{"compound": "CdI2-type SiS₂", "system": "P = 1.5 GPa", "method": "rev-vdW-DF2", "volume [Å³ per atom]": 17.5, "experiment": "SiS2 (I-42d) at ambient pressure: volume = 21.34 Å³/atom (diffraction)"}
{"compound": "Cs₂AlCl₅", "space_group": "I4mm", "method": "r²SCAN", "remark": "doubtful", "hole mass (harmonic mean over directions) [m_e]": 3.116}
{"compound": "HfPd₂", "space_group": "Fddd", "method": "HSE06", "theoretical band gap [eV]": 0.00}
{"compound": "rhombohedral KIO₃", "method": "HSE06", "theoretical band gap [eV]": 3.92, "experiment": "KIO3 (P1): optical gap = 4.02 eV (single crystal, 298 K, optical absorption edge)"}
{"compound": "Mn₃Fe₂RuNi₃Ga₃", "space_group": "Imm2", "method": "HSE06", "theoretical band gap [eV]": 0.00}
{"compound": "CsKNa₂S₂", "space_group": "P4mm", "method": "r²SCAN", "mean electron effective mass [electron masses]": 0.32}
{"compound": "Ti₂InAl", "space_group": "P4/mmm", "method": "MS1", "density of states within about 0.2 eV of the Fermi level [states/eV per atom]": 0.706, "mean Fermi velocity [10⁵ m/s]": 3.496}
{"compound": "TaRuCoAl", "space_group": "P4mm", "method": "r²SCAN", "remark": "doubtful", "Drude plasma energy (along c) [eV]": 1.759, "resistivity times mean free path, ρλ (along c) [10⁻¹⁶ Ω m²]": 62.65}
{"compound": "TiAl₂", "space_group": "P2/m", "method": "PBEsol", "density of states within about 0.2 eV of the Fermi level [states/eV per atom]": 0.571, "Drude plasma energy (mean over directions) [eV]": 3.796, "resistivity times mean free path, ρλ (mean over directions) [10⁻¹⁶ Ω m²]": 14.76}
{"compound": "GaAlAs₂", "space_group": "P2₁/m", "system": "in the GaAlP₂ lattice", "method": "HSE06", "theoretical band gap [eV]": 0.69}
{"compound": "NaLiPbGeS₄", "space_group": "I-4", "method": "HSE06", "formation energy [eV per atom]": -0.85}
{"compound": "Sr2IrZn", "space_group": "R3m", "method": "LDA", "theoretical band gap [eV]": 0.00}